Calculated properties

compound & symmetry & case & method & volume [Å³/atom] & observed \\
\hline
GaNb4Te8 & F-43m & - & MACE-MPA-0 (machine-learned potential) & 27.7 & - \\
Zr3Hf5Si8 & Pm & - & PET-MAD-S 1.6 (machine-learned potential) & 17.2 & - \\
CoFe2 & Cmcm & - & DFT (PBEsol) & 11.0 & - \\
ZnPd2MgSr & I-4m2 & - & DFT (PBEsol) & 20.3 & - \\
PdHf2Cr & Fm-3m & - & DFT-LDA & 16.1 & - \\
AlZrHf & P6_3/mmc & - & DFT-LDA & 19.1 & - \\
Cr4WNb5 & P4/mmm & - & DFT (PBEsol) & 14.8 & - \\
CuAg7 & R-3m & -1% biaxial strain parallel to (0001) & MEAM (force field) & 16.1 & - \\
Tl3ScC3 & P6_3/mmc & - & r2SCAN meta-GGA & 17.1 & - \\
Pt7W & Fm-3m & - & MACE-MPA-0 (machine-learned potential) & 15.7 & - \\
B2PN & Amm2 & - & DFT-LDA & 11.8 & - \\
Ga5InAsSb5 & P3m1 & - & SevenNet-l3i5 (machine-learned potential) & 29.5 & - \\
Sn3Au4La & P4/mmm & - & DFT (PBEsol) & 23.2 & - \\
Y4SeO2 & R-3m & +0.5% biaxial strain parallel to (11-20) & r2SCAN meta-GGA & 19.7 & - \\
FeRu3WSi5 & P4mm & - & HSE06 hybrid DFT & 12.1 & - \\
Al6Cu3Pt & P3m1 & -1.2% biaxial strain parallel to (0001) & PET-OMat-S (machine-learned potential) & 15.0 & - \\
ZrNbSi2Bi2 & P4mm & -2.4% uniaxial strain along [001] & mBEEF & 19.8 & - \\
Hg2Mn2SeTe3 & P3m1 & - & r2SCAN meta-GGA & 32.4 & - \\
W3NbS7Se & P3m1 & P = 4 GPa & GFN1-xTB (tight binding) & 16.1 & - \\
PdMgO3 & P6_3/mmc & - & HSE06 hybrid DFT & 15.5 & - \\
C6H18Cl4P2Si & P2_1/c & P = 1 GPa & rVV10 & 10.3 & C6H18Cl4P2Si (P21/c) at ambient pressure: volume = 11.17 Å³/atom (120 K, diffraction) \\
VNb2Ti3GeSi2 & Amm2 & - & PET-MAD-S 1.6 (machine-learned potential) & 15.7 & - \\
Ga4SbAs3 & Pm & - & HSE06 hybrid DFT & 24.3 & - \\
CdScCsF6 & P312 & - & DFT-LDA & 18.1 & - \\
Ti3Co13 & P-6m2 & at 4 GPa & MACE-MPA-0 (machine-learned potential) & 11.3 & - \\
h-Al2Ti & - & - & CHGNet 0.3.0 (machine-learned potential) & 16.0 & volume = 16.09 Å³/atom (diffraction) \\
Si5C & P2/m & - & DFT (PBEsol) & 16.3 & - \\
Sn3PdNi3 & Cm & - & MACE-MPA-0 (machine-learned potential) & 17.0 & - \\
SnGa5Ba5 & P-6m2 & - & DFT (PBEsol) & 30.2 & - \\
PbCd4Te5 & Imm2 & - & PET-MAD-S 1.6 (machine-learned potential) & 37.4 & - \\
RuCaAs & P4/nmm & - & rVV10 & 20.5 & - \\
SnHfS4 & C2/m & +3% biaxial strain parallel to (100) & r2SCAN+D3(BJ) & 23.7 & - \\